Computed values

GGA-PBE predicts that orthorhombic ordered NiSi$_{0.5}$Ge$_{0.5}$ (Pmc2$_{1}$, orthorhombic) has a cell length a of 3.451 Å, a unit cell dimension b of 5.729 Å, a c-axis length of 5.250 Å, a mass per unit volume of 6.978 g/cm³, a mean NN distance of 2.317 Å and a shortest center-to-vertex distance in the Ge coordination polyhedron of 2.345 Å.
GGA-PBE gives tetragonal BaCrSb$_{2}$ (I4/mmm, tetragonal) (+1.5% axial strain in the [001] direction) a cell length a of 4.388 Å, a c-axis length of 25.44 Å, a mass per unit volume of 5.870 g/cm³, a mean NN distance of 3.044 Å, a shortest center-to-vertex distance in the Sb coordination polyhedron of 2.754 Å and a largest Sb–ligand distance in the first coordination shell of 3.103 Å.
GGA-PBEsol predicts that Bi2FeAlO6 (C2/m) (at 2 GPa) has a cell length a of 5.439 Å, a unit cell dimension b of 5.291 Å, a c-axis length of 7.573 Å, a mass per unit volume of 9.095 g/cm³, a mean NN distance of 1.963 Å and a shortest center-to-vertex distance in the Al coordination polyhedron of 1.872 Å.
GGA-PBE predicts that monoclinic Pd$_{3}$Ni$_{5}$Si$_{8}$ (Cm, monoclinic) has a cell length a of 10.74 Å, a unit cell dimension b of 6.799 Å, a c-axis length of 7.927 Å, a mass per unit volume of 6.513 g/cm³, a mean NN distance of 2.335 Å and a cell angle beta (conventional cell) of 132.5 °.
GGA-PBE gives Mn2Fe2PtNi5 (P4mm) (+0.5% uniaxial strain along [001]) a cell length a of 2.649 Å, a c-axis length of 17.39 Å, a mass per unit volume of 9.659 g/cm³, a mean NN distance of 2.534 Å, a shortest center-to-vertex distance in the Pt coordination polyhedron of 2.649 Å and a largest Pt–ligand distance in the first coordination shell of 2.669 Å.
GGA-PBEsol gives Cs6OCl4 (R-3c) a cell length a of 13.13 Å, a c-axis length of 16.52 Å, a mass per unit volume of 3.861 g/cm³, a mean NN distance of 3.052 Å, a shortest center-to-vertex distance in the O coordination polyhedron of 2.815 Å and a largest O–ligand distance in the first coordination shell of 2.815 Å. In the lab, it shows a = 13.247, c = 16.58 Å (diffraction).
GGA-PBE predicts that cubic HfZr$_{2}$Al (Fm-3m, cubic) has a cell length a of 6.937 Å, a mass per unit volume of 7.717 g/cm³ and a mean NN distance of 3.004 Å.
r²SCAN gives orthorhombic ordered Sn$_{0.5}$Ge$_{0.5}$S$_{1.5}$Se$_{0.5}$ (Ima2, orthorhombic) (+3% (001) biaxial strain) a cell length a of 7.767 Å, a unit cell dimension b of 10.52 Å, a c-axis length of 6.968 Å, a mass per unit volume of 4.277 g/cm³, a mean NN distance of 2.492 Å and a shortest center-to-vertex distance in the Se coordination polyhedron of 2.610 Å.
GGA-PBEsol gives Na2Zn2CSe (P4mm) (+2.4% uniaxial strain along [001]) a cell length a of 3.831 Å, a mass per unit volume of 4.196 g/cm³, a mean NN distance of 2.449 Å, a shortest center-to-vertex distance in the Na coordination polyhedron of 2.794 Å and a ⟨ε$_{⊥}$⟩ of 0.017 %.
r²SCAN gives monoclinic ordered Sc$_{0.6}$Al$_{0.4}$N (C2/m, monoclinic) a cell length a of 10.19 Å, a unit cell dimension b of 3.080 Å, a c-axis length of 7.528 Å, a mass per unit volume of 4.190 g/cm³, a mean NN distance of 2.098 Å and a cell angle beta (conventional cell) of 119.7 °.
rev-vdW-DF2 predicts that Si4C3Ge (P3m1) (at 1.5 GPa) has a cell length a of 3.034 Å, a c-axis length of 13.17 Å, a mass per unit volume of 3.495 g/cm³, a mean NN distance of 1.950 Å, a shortest center-to-vertex distance in the Si coordination polyhedron of 1.867 Å and a largest Si–ligand distance in the first coordination shell of 1.897 Å.
GGA-PBEsol predicts that tetragonal Sr$_{3}$ZrOsO$_{7}$ (I4mm, tetragonal) has a cell length a of 4.000 Å, a c-axis length of 20.70 Å, a mass per unit volume of 6.580 g/cm³ and a mean NN distance of 2.141 Å.
GGA-PBEsol predicts that hexagonal Na$_{2}$AlBC$_{2}$ (P-6m2, hexagonal) has a cell length a of 3.161 Å, a c-axis length of 8.645 Å, a mass per unit volume of 2.393 g/cm³, a mean NN distance of 2.128 Å, a shortest center-to-vertex distance in the C coordination polyhedron of 1.825 Å and a largest C–ligand distance in the first coordination shell of 1.825 Å.
r²SCAN predicts that tetragonal LuPt$_{2}$Si$_{2}$ (I4/mmm, tetragonal) has a cell length a of 4.141 Å, a c-axis length of 9.761 Å, a mass per unit volume of 12.33 g/cm³ and a mean NN distance of 2.520 Å. Experiment gives it a = 4.095, c = 9.939 Å (diffraction).
rev-vdW-DF2 predicts that trigonal ordered W$_{0.5}$Mo$_{0.5}$Se$_{0.75}$Te$_{1.25}$ (P3m1, trigonal) has a cell length a of 3.448 Å, a c-axis length of 27.36 Å, a mass per unit volume of 8.459 g/cm³ and a mean NN distance of 2.644 Å.
GGA-PBE predicts that rhombohedral ScAlO$_{3}$ (R32, rhombohedral) has a cell length a of 5.111 Å, a c-axis length of 13.71 Å, a mass per unit volume of 3.852 g/cm³, a mean NN distance of 1.972 Å, a shortest center-to-vertex distance in the O coordination polyhedron of 1.925 Å and a largest O–ligand distance in the first coordination shell of 2.029 Å. Experimentally, ScAlO3 (perovskite, Pnma) has a density of 4.28 g/cm³.
GGA-PBEsol predicts that orthorhombic BaNiF$_{4}$ (Cmc2$_{1}$, orthorhombic) (-0.75% axial strain in the [100] direction) has a cell length a of 4.105 Å, a unit cell dimension b of 14.39 Å, a c-axis length of 5.788 Å, a mass per unit volume of 5.284 g/cm³, a mean NN distance of 2.079 Å and a shortest center-to-vertex distance in the Ba coordination polyhedron of 2.597 Å. Experimentally, BaNiF4 (Cmc21) has a = 4.159, b = 14.492, c = 5.808 Å (296 K, diffraction, on the paper's own axes).
GGA-PBE gives monoclinic FeNi$_{4}$ (C2/m, monoclinic) (+1.6% axial strain in the [100] direction) a cell length a of 8.429 Å, a unit cell dimension b of 2.488 Å, a c-axis length of 6.143 Å, a mass per unit volume of 8.665 g/cm³, a mean NN distance of 2.487 Å and a shortest center-to-vertex distance in the Fe coordination polyhedron of 2.488 Å. When unstrained Fe0.2Ni0.8 (alloy, fcc, Fm-3m) is measured, the density is 8.65 g/cm³ (298 K).
GGA-PBE gives orthorhombic TaWMo$_{2}$Ge$_{4}$Si$_{4}$ (Imm2, orthorhombic) (pressure: 5 GPa) a cell length a of 4.622 Å, a unit cell dimension b of 9.245 Å, a c-axis length of 8.087 Å, a mass per unit volume of 9.222 g/cm³, a mean NN distance of 2.647 Å and a shortest center-to-vertex distance in the Ge coordination polyhedron of 2.650 Å.
GGA-PBEsol predicts that cubic Ge$_{3}$N$_{4}$ (I-43d, cubic) has a cell length a of 6.813 Å, a mass per unit volume of 5.753 g/cm³, a mean NN distance of 1.849 Å, a shortest center-to-vertex distance in the N coordination polyhedron of 1.849 Å and a largest N–ligand distance in the first coordination shell of 1.849 Å. Experimentally, Ge3N4 (rhombohedral, R-3) has a density of 5.25 g/cm³ (pycnometry).
LDA gives cubic Mn$_{4}$Ni$_{3}$Pd (Im-3m, cubic) (pressure: 12 GPa) a cell length a of 5.610 Å, a mass per unit volume of 9.449 g/cm³, a mean NN distance of 2.429 Å, a shortest center-to-vertex distance in the Mn coordination polyhedron of 2.429 Å, a largest Mn–ligand distance in the first coordination shell of 2.429 Å and a relative volume change of -5.498 %.
GGA-PBE gives orthorhombic PbZrO$_{3}$ (Amm2, orthorhombic) (-0.8% axial strain in the [100] direction) a cell length a of 4.120 Å, a unit cell dimension b of 5.929 Å, a c-axis length of 6.083 Å, a mass per unit volume of 7.743 g/cm³, a mean NN distance of 2.101 Å and a shortest center-to-vertex distance in the Pb coordination polyhedron of 2.364 Å. Experimentally, PbZrO3 (Amm2) has a = 4.134, b = 5.89, c = 5.897 Å (diffraction, on the paper's own axes). Experimentally, unstrained PbZrO3 (Pbam) has a density of 8.3 g/cm³.
GGA-PBE gives HfTiN2 (Pmmn) a cell length a of 3.062 Å, a unit cell dimension b of 5.303 Å, a c-axis length of 5.266 Å, a mass per unit volume of 9.878 g/cm³, a mean NN distance of 2.184 Å and a shortest center-to-vertex distance in the N coordination polyhedron of 2.170 Å.
GGA-PBE predicts that B2 CoAl (+2% axial strain in the [111] direction) has a cell length a of 2.863 Å, a mass per unit volume of 6.080 g/cm³, a mean NN distance of 2.467 Å, a shortest center-to-vertex distance in the Al coordination polyhedron of 2.467 Å, a largest Al–ligand distance in the first coordination shell of 2.519 Å and a ⟨ε$_{⊥}$⟩ of -0.371 %. In experiments on unstrained CoAl (CsCl type, Pm-3m), a = 2.862 Å. In experiments on unstrained CoAl (Pm-3m), the density is 6.1 g/cm³.